| crystal | space group | system | functional | remark | result | measured |
|---|---|---|---|---|---|---|
| AlSb | F-43m | (111) in-plane biaxial strain of +3% | GGA-PBEsol | - | calculated smallest valence-to-conduction band gap at the same k-point 0.868 eV | unstrained AlSb (zincblende, F-43m): smallest direct gap = 2.22 eV (298 K, electroreflectance) |
| ordered Cd0.6Zn0.4Se | R3m | +1.5% biaxial strain parallel to (11-20), zero out-of-plane strain | Stillinger-Weber (force field) | - | strain-induced change in total energy 4.677 meV/atom; mean biaxial stress (tension positive) 1.935 GPa | - |
| ZnSiN2 | R3m | - | LDA | - | calculated VBM–CBM gap 0.80 eV | - |
| PdNi6AgIn4 | Pmm2 | - | PW91 | doubtful: it includes the strain energy of another functional's geometry | E_form 0.03 eV atom⁻¹ | - |
| TiPtSi | F-43m | (001) in-plane biaxial strain of -2.4% | GGA-PBE | - | ε(0) 23.2 | - |
| KLaZrNbO6 | F-43m | under an applied pressure of 2.5 GPa | LDA | - | average DOS within approximately ±0.2 eV of the Fermi level 0.224 states/eV per atom | - |
| Zn3WN4 | P2_1 | - | GGA-PBE | - | hole effective mass mh* harmonically averaged over directions 0.953 m0 | - |
| SrAl2SnO6 | R32 | - | GGA-PBE | doubtful | hole effective mass mh* harmonically averaged over directions 2.288 m0 | - |
| rutile MgF2 | P42/mnm | +1% biaxial strain in the (001) plane | GGA-PBE | - | ε(0) 5.5 | unstrained MgF2 (P42/mnm): static permittivity = 5.5 |
| InAlPSb | Pmm2 | +1% biaxial strain in the (001) plane | GW (G0W0@PBE) | - | calculated smallest valence-to-conduction band gap at the same k-point 0.659 eV | - |
| SrZrO3 | Cmcm | - | GGA-PBEsol | - | calculated VBM–CBM gap 3.53 eV | - |
| AuPdSn2 | P-31m | under an applied pressure of 2 GPa | GGA-PBEsol | doubtful | average DOS within approximately ±0.4 eV of the Fermi level 0.351 states/eV per atom | - |
| HfFe2C | Fm-3m | - | MACE-MPA-0 (machine-learned potential) | - | C11 179.0 GPa; C12 143.2 GPa; C44 -242.8 GPa | - |
| ordered Cd0.25Zn0.75O | Cm | - | r²SCAN | doubtful: it includes the strain energy of another functional's geometry | E_form -1.50 eV atom⁻¹ | - |
| CsGeCl3 | Pm-3m | in the CsGeBr3 lattice | SCAN | - | me* 0.25 m0 | - |
| Mo4AlC3 | P63/mmc | on the lattice of Nb4AlC3 | GGA-PBEsol | - | average DOS within approximately ±0.4 eV of the Fermi level 0.641 states/eV per atom | - |
| dhcp Al | - | - | GGA-PBE | without LO-TO splitting | top zone-centre optical mode 314 cm-1 | - |
| ordered GaAs0.6Sb0.4 | R3m | - | MACE-MPA-0+D3(BJ) (machine-learned potential) | - | volume per atom 25.1 Å^3/atom | - |
| 3R-WS2 | R3m | - | PBE+D3(BJ) | - | a 3.157 Å; cell length c 18.12 Å; mass per unit volume 7.894 g/cm^3; mean NN distance 2.407 Å | a = 3.162, c = 18.5 Å (rhombohedral), density = 7.73 g/cm³ (3R) |
| Ru2PtNiAl4 | P4/mmm | - | revTPSS | - | average DOS within approximately ±0.2 eV of the Fermi level 0.271 states/eV per atom | - |
| ferroelectric orthorhombic HfO2 | - | - | GGA-PBE | - | ΔE relative to P21/c 29.32 meV/atom | - |
| CoCr2O4 | F-43m | -1.5% biaxial strain in the (111) plane | GGA-PBE | - | volume per atom 10.3 Å^3/atom | unstrained CoCr2O4 (Fd-3m): volume = 10.34 Å³/atom (diffraction) |
| InGaAl2N4 | Cm | - | GGA-PBE | - | volume per atom 12.3 Å^3/atom | - |
| trigonal Se | P3221 | - | r²SCAN+D3(BJ) | - | volume per atom 27.0 Å^3/atom | volume = 27.26 Å³/atom (diffraction) |
| Al6Se5S | Cm | - | LDA | - | calculated smallest valence-to-conduction band gap at the same k-point 1.504 eV | - |
| CoCuAl2 | R3m | +3% biaxial strain parallel to (10-10), zero out-of-plane strain | EAM (force field) | - | strain-induced change in total energy 16.41 meV/atom; mean biaxial stress (tension positive) 5.940 GPa | - |
| AgYO2 | P6_3/mmc | - | HSE06@PBE | - | calculated VBM–CBM gap 3.96 eV | - |
| MnBi2Te4 | R-3m | - | rev-vdW-DF2 | - | calculated VBM–CBM gap 0.41 eV | band gap = 0.17 eV (single crystal, 30 K, infrared interband onset) |
| Sr2MnCoO6 | P4/mmm | - | PET-OMat-S (machine-learned potential) | - | bulk elastic modulus 122 GPa | - |
| Ba2CrSi3 | Pnma | - | GGA-PBE | - | a 8.708 Å; cell parameter along the b axis 5.842 Å; cell length c 12.61 Å | - |
| Pb2SSe | P21/m | -2.4% uniaxial strain along [001] | GGA-PBE | - | strain-induced change in total energy 2.536 meV/atom; uniaxial stress (tension positive) -1.141 GPa | - |
| ReSSe | R3m | - | PBE+D3(BJ) | - | lowest optical-branch frequency at the BZ center (negative for an imaginary mode) 155.9 cm-1 | - |